DFT results

W-doped polar orthorhombic (Pca2_1) HfO2 with W on 12.5% of the cation sites and compensating vacancies on 6.25% of the cation sites, 0 GPa, Hf26W4O64 quasirandom supercell, single configuration by PBEsol (remark: not checked against measurements) -> unit-cell dimension a 5.253 Å, lattice constant b 5.000 Å, c-axis lattice parameter 5.050 Å
zinc blende GaN with Zn on 4.17% of the cation sites and Ta on 2.08% of the cation sites, stress-free, one quasi-random Ga45Zn2TaN48 cell by LDA (remark: not checked against measurements) -> unit-cell dimension a 4.468 Å
CaPd2P2 (space group I4/mmm) by r2SCAN -> length of lattice vector a 4.1435 Å, c-axis lattice parameter 9.704 Å; vs experimental value: a = 4.145 Å (ThCr2Si2 type, X-ray powder diffraction)
Zr-alloyed RP Sr2TiO4 (2 Ti → Zr per 4 f.u.), lowest arrangement found, stress-free, space group P21/c, the ideal Ruddlesden-Popper cell's axes a ≤ b by LDA (remark: not checked against measurements) -> length of lattice vector a 3.968 Å, lattice parameter b 3.968 Å, c-axis lattice constant 12.357 Å, cell volume per formula unit 97.27 Å^3, mean interoctahedral B–X–B bond angle 173.1 deg
polar o-phase of Hf0.5Zr0.5O2 (Pca2_1) with Ge substituting 6.25% of the cations and 3.12% of the O sites left vacant without charge compensation, 0 GPa, Hf15Zr15Ge2O62 quasirandom supercell, single configuration by r2SCAN+rVV10 (remark: not checked against measurements) -> unit-cell dimension a 5.266 Å, lattice constant b 5.026 Å, c-axis lattice parameter 5.088 Å
Pd5ZnSe (space group P4/mmm) by r2SCAN -> length of lattice vector a 3.956 Å, c-axis lattice parameter 6.999 Å; vs experimental value: a = 3.936, c = 6.913 Å (single crystal, 100 K, single-crystal synchrotron X-ray diffraction)
layered hexagonal (held flat) GaN with Lu on 16.7% of the cation sites, clamped to the wurtzite phase's (0001) plane at -2% biaxial strain, one quasi-random Ga40Lu8N48 cell by r2SCAN (remark: not checked against measurements) -> unit-cell dimension a 3.207 Å, c-axis lattice parameter 5.712 Å
InP (space group F-43m) by RPBE -> length of lattice vector a 6.017 Å; vs experimental value: a = 5.869 Å (zincblende, table headed low temperature)